Computed values

Crystal, Space group, Case, expt., Method, Remark, Result
cadmium hafnium oxide Cd6HfO8, Fm-3m, on the lattice of Ca6HfO8, -, r2SCAN+D3(BJ), doubtful, mean electronic dielectric constant ε∞ 5.052; mean long-wavelength refractive index 2.248
TaNbCu3Al3, P4mm, +3% biaxial strain in the (001) plane, -, r2SCAN+D3(BJ)-ATM, -, electronic density of states near the Fermi level (within about 0.2 eV) 0.523 states/eV per atom; strain-induced change in total energy 16.18 meV atom⁻¹; average in-plane stress (tensile positive) 5.617 GPa
V2Ni intermetallic, P-3m1, -, -, HSE06, -, frequency of the lowest Γ-point optical mode (negative values denote imaginary frequencies) 92.09 1/cm
Cu3Ni2 intermetallic, C2/m, -, -, TM, -, electronic density of states near the Fermi level (within about 0.2 eV) 0.786 states/eV per atom
Mg2Cd2Se2TeS, P1, -, -, r²SCAN, -, unit-cell edge length a 6.087 angstrom; cell length b 6.090 angstrom; unit-cell edge length c 7.431 angstrom; mass per unit volume 4.358 g/cm3; mean nearest-neighbor separation 2.562 angstrom
Nb10CoRh, C2/m, -, -, SevenNet-l3i5 (machine-learned potential), -, bulk elastic modulus 184 GPa
LaPtSi, I41md, -0.5% biaxial strain in the (001) plane, -, HSE06, -, electronic density of states near the Fermi level (within about 0.2 eV) 0.470 states/eV per atom; strain-induced change in total energy 0.490 meV atom⁻¹; average in-plane stress (tensile positive) -0.794 GPa
Ni3Rh intermetallic, Pm-3m, -, -, PBEsol+DMFT, -, long-time d-shell moment in the paramagnet (maximum over sites) 0.268 μB; largest equal-time local magnetic moment of any d shell 1.228 μB; quasiparticle mass enhancement 1.813
Ba2Ag, P-3m1, -, -, LDA, -, formation energy per atom -0.08 eV atom⁻¹
tungsten vanadium carbide W4VC5, P-6m2, -, -, GGA-PBEsol, -, volume per atom 10.1 Å³/atom
Mg2Al2S2Se3, P-3m1, "-4.5% uniaxial strain along [1-100], other dimensions held", -, HSE06+D3, without LO-TO splitting, highest optical phonon frequency at Γ 596 1/cm
sodium silver fluoride NaAgF6, R-3, +2% uniaxial strain along [1-100], -, evGW@r2SCAN, -, calculated bandgap energy 6.77 eV
iridium nickel silicide Ir4NiSi2, R-3m, +3% biaxial strain in the (0001) plane, -, r²SCAN, -, (0001) out-of-plane strain -2.207 %
potassium gold selenide KAuSe2, P4/mbm, -, volume 27.16 Å³/atom (diffraction), r²SCAN, -, volume per atom 27.9 Å³/atom
BaSrI2Cl2, R3m, -, -, SevenNet-l3i5 (machine-learned potential), doubtful: the cell and its end members may not have kept one structure, mixing energy relative to BaSrCl4 and BaSrI4 in the R-3m structure 76.50 meV atom⁻¹
VReS3Te, P3m1, -, -, rMS-RPBEl, -, electronic density of states near the Fermi level (within about 0.2 eV) 0.771 states/eV per atom
bismuth rhodium bromide BiRhBr6, C2, -, -, rMGGAC, -, calculated minimum direct band gap 1.916 eV
ZrNiCdAl intermetallic, P-6m2, -, -, HSE06, doubtful: it includes the strain energy of another functional's geometry, formation energy per atom -0.26 eV atom⁻¹
NiCu3 intermetallic, Pmmm, -, "Cu0.75Ni0.25 (alloy, Fm-3m): band gap 0 eV (metallic, no gap)", HSE06, -, calculated bandgap energy 0.00 eV
Zr6CB5, P4/mmm, -, -, HSE06, doubtful: it includes the strain energy of another functional's geometry, formation energy per atom -0.50 eV atom⁻¹
cobalt aluminum germanide CoAlGe, P4/nmm, +2% biaxial strain in the (110) plane, -, HSE06, -, calculated bandgap energy 0.00 eV
YTaN2O, Pmc21, -, "YTaN2O (alloy, Pnma): band gap 2.1 eV (diffuse reflectance)", DD-RSH-CAM, -, calculated bandgap energy 2.69 eV
Mg3ZnSe4, R-3m, -, -, PET-OMat-S (machine-learned potential), without LO-TO splitting, highest optical phonon frequency at Γ 320 1/cm
Al4NAs2Bi, I-4, -, -, LDA, -, electronic density of states near the Fermi level (within about 0.2 eV) 0.120 states/eV per atom; modulus of rigidity (Hill average) 42.74 GPa; Young's modulus (Voigt–Reuss–Hill average) 109.4 GPa; C11 123.6 GPa; C12 61.90 GPa; C13 64.73 GPa
SnPt3O8, C2/m, -, -, HSE06, doubtful: it includes the strain energy of another functional's geometry, mixing energy relative to PtO2 and SnO2 in the Pnnm structure 8.347 meV atom⁻¹
ZrAu2CuZn2, C2/m, -, -, SevenNet-l3i5 (machine-learned potential), -, volume per atom 16.9 Å³/atom
lead cadmium sulfide PbCd2S3, Imm2, -, -, rev-vdW-DF2, -, formation energy per atom -0.59 eV atom⁻¹
La3Au3SbAs2H3, R3, -, -, GGA-PBEsol, doubtful: the gap is so narrow that the bands may be inverted, electron band mass 0.68 m_0
Rb3LuBr6, R-3, -, -, HSE06, -, calculated bandgap energy 5.54 eV
Pd2Ag2Zn intermetallic, I4/mmm, -, -, r2SCAN-L, -, electronic density of states near the Fermi level (within about 0.2 eV) 0.244 states/eV per atom
POBr, P4/nmm, -, -, rev-vdW-DF2, -, volume per atom 16.2 Å³/atom
CuGaAl intermetallic, F-43m, -, -, HSE06, without LO-TO splitting, highest optical phonon frequency at Γ 256 1/cm